At the optB88-vdW level, tetragonal NbWV$_{2}$Ge$_{2}$ (space group #99) shows a formation energy of -0.09 eV per atom. According to vdW-DF-cx, orthorhombic TiVP (space group #59) (remark: doubtful: it includes the strain energy of another functional's geometry) has a formation energy of -1.11 eV per atom. According to DFT-HSE06, tetragonal ScPd$_{6}$Sb (space group #123) (remark: doubtful: it includes the strain energy of another functional's geometry) has a formation energy of -0.81 eV per atom. According to PET-OMAD-S (machine-learned potential), orthorhombic Al$_{5}$PAsSb$_{3}$ (space group #44) has a formation energy of -0.23 eV per atom. At the BLYP level, trigonal WMoSi$_{4}$C$_{6}$ (space group #156) (remark: doubtful: it includes the strain energy of another functional's geometry) shows a formation energy of 0.06 eV per atom. According to DFT-r2SCAN, orthorhombic MgB$_{2}$C$_{2}$ (space group #58) has a formation energy of -0.27 eV per atom. According to DFT-PBEsol, tetragonal RbMg$_{4}$PAs$_{2}$ (space group #123) has a formation energy of -0.63 eV per atom. At the DFT-r2SCAN level, MgY3O (space group Pm-3m) shows a formation energy of -1.33 eV per atom. According to OFR2, orthorhombic Ti$_{2}$CoN (space group #63) (remark: doubtful: it includes the strain energy of another functional's geometry) has a formation energy of -1.09 eV per atom. At the SevenNet-0 (machine-learned potential) level, tetragonal NaAcPH (space group #129) shows a formation energy of -0.76 eV per atom. According to DFT-PBEsol, trigonal TiWS$_{3}$Se (space group #156) (remark: doubtful: it includes the strain energy of another functional's geometry) has a formation energy of -0.98 eV per atom. Measurements on NbNi3 (Pmmn) find a formation enthalpy of -127.2 kJ/mol, or -0.3296 eV/atom (powder, calorimetry). At the DFT-PBEsol level, cubic NbNi$_{3}$ (space group #223) shows a formation energy of -0.25 eV per atom. At the BLYP level, trigonal Cs$_{2}$La$_{2}$SSe$_{3}$ (space group #156) (remark: doubtful: it includes the strain energy of another functional's geometry) shows a formation energy of -1.93 eV per atom. According to DFT (LDA), orthorhombic AgCu$_{2}$ (space group #71) (remark: doubtful: it includes the strain energy of another functional's geometry) has a formation energy of 0.09 eV per atom. According to SevenNet-l3i5+D3(BJ) (machine-learned potential), BiScSb2S6 (space group R3m) has a formation energy of -0.77 eV per atom. According to DFT-HSE06, orthorhombic Zr$_{2}$Hf$_{2}$CoIrSi$_{4}$ (space group #21) has a formation energy of -0.63 eV per atom.